CdZnCl4 [P21/m] was studied in r2SCAN+rVV10, where its calculated electronic band gap equals 3.90 eV. Within r2SCANh, CoNa4O4 [P-421c, no. 114] is found to have a calculated electronic band gap of 2.50 eV. Within r2SCANh, LiBO2 [I-42d] is found to have a calculated electronic band gap of 9.06 eV. When LiBO2 (P21/c) is measured, the optical gap is 7.56 eV (vacuum-UV transmission cutoff). ZnBe2MoN4 [P21] was studied in hybrid DFT (HSE06), where its calculated electronic band gap equals 3.29 eV. MgTl2F4 [I4/mmm, no. 139] was studied in DFT (r2SCAN), where its calculated electronic band gap equals 4.04 eV. PbGeO3 [R-3, no. 148] was studied in DD-r2SCANH with spin-orbit coupling, where its calculated electronic band gap equals 4.82 eV. Experiment gives PbGeO3 (phase not stated) an optical gap of 3.94 eV (powder, nanostructure, flower-like microstructures of nanorods 100-300 nm wide, optical absorption edge). Within hybrid DFT (HSE06), Al3BeSiN5 [P1, no. 1] is found to have a calculated electronic band gap of 6.27 eV. Within G0W0 with spin-orbit coupling, Ba3P2S8 [P-3m1, no. 164] is found to have a calculated electronic band gap of 3.74 eV. CuSi2BN4 [I-42m, no. 121] was studied in hybrid DFT (HSE06), where its calculated electronic band gap equals 3.67 eV. ZrGa2I6 [P-31m, no. 162] was studied in hybrid DFT (HSE06), where its calculated electronic band gap equals 1.37 eV. Within r2SCAN+U, Fe2NaF6 [P2, no. 3] is found to have a calculated electronic band gap of 0.92 eV. CdThSnBr8 [I-4] was studied in hybrid DFT (HSE06), where its calculated electronic band gap equals 3.83 eV. Cs2CdI2Br2 [Ama2] was studied in hybrid DFT (HSE06), where its calculated electronic band gap equals 4.36 eV. Within hybrid DFT (HSE06), Pb2KRbS3 [P-1, no. 2] is found to have a calculated electronic band gap of 2.28 eV. Mg4YCa3 [Im-3m, no. 229] (non-spin-polarized) was studied in DFT-PBE, where its calculated electronic band gap equals 0.00 eV. V3Cr2Se6 [C2/m, no. 12] was studied in hybrid DFT (HSE06), where its calculated electronic band gap equals 1.15 eV. Within LAK, half-Heusler LiMgP [F-43m] is found to have a calculated electronic band gap of 2.41 eV. Experimentally, it has a band gap of 2.3 eV (cubic MgAgAs type (C1b, half-Heusler), powder, 300 K, UV-Vis diffuse reflectance). Fe6GaAs [P4/mmm] was studied in DFT-PBE, where its calculated electronic band gap equals 0.00 eV. Within r2SCAN+U, Cr5Na3O8 [P63/mmc, no. 194] is found to have a calculated electronic band gap of 0.00 eV. BiBa3O3Br3 [Pnma, no. 62] was studied in hybrid DFT (HSE06), where its calculated electronic band gap equals 5.14 eV. HgPtCs2 [Cmcm, no. 63] was studied in hybrid DFT (HSE06), where its calculated electronic band gap equals 0.00 eV. Mn3B2O6 [Cc, no. 9] was studied in hybrid DFT (HSE06), where its calculated electronic band gap equals 4.02 eV. Hf2GaZn2N5 [R3m, no. 160] was studied in hybrid DFT (HSE06), where its calculated electronic band gap equals 3.23 eV. Within hybrid DFT (HSE06), PtCu2Cl6 [C2/m, no. 12] is found to have a calculated electronic band gap of 2.17 eV. Within hybrid DFT (HSE06), SnRb2GeF6 [Pm, no. 6] is found to have a calculated electronic band gap of 4.65 eV. TaInSr2O6 [P21/c, no. 14] was studied in hybrid DFT (HSE06), where its calculated electronic band gap equals 5.88 eV. Measurements on it find a band gap of 3.84 eV (powder, diffuse reflectance). Within hybrid DFT (HSE06), MgRb2Br4 [I4/mmm, no. 139] is found to have a calculated electronic band gap of 5.04 eV. La6Os6Cu2Br3 [P3m1] was studied in DFT-PBE, where its calculated electronic band gap equals 0.00 eV. EuKS2 [R-3m, no. 166] was studied in DFT-PBE, where its calculated electronic band gap equals 0.00 eV. ZnCePN [R-3m, no. 166] was studied in r2SCAN+rVV10, where its calculated electronic band gap equals 0.63 eV. AgP2 [P21/c, no. 14] was studied in DD-r2SCANH with spin-orbit coupling, where its calculated electronic band gap equals 1.19 eV. CaTe [F-43m] was studied in HSEsol, where its calculated electronic band gap equals 3.77 eV. Measurements on CaTe (Fm-3m) find an optical gap of 4.1 eV.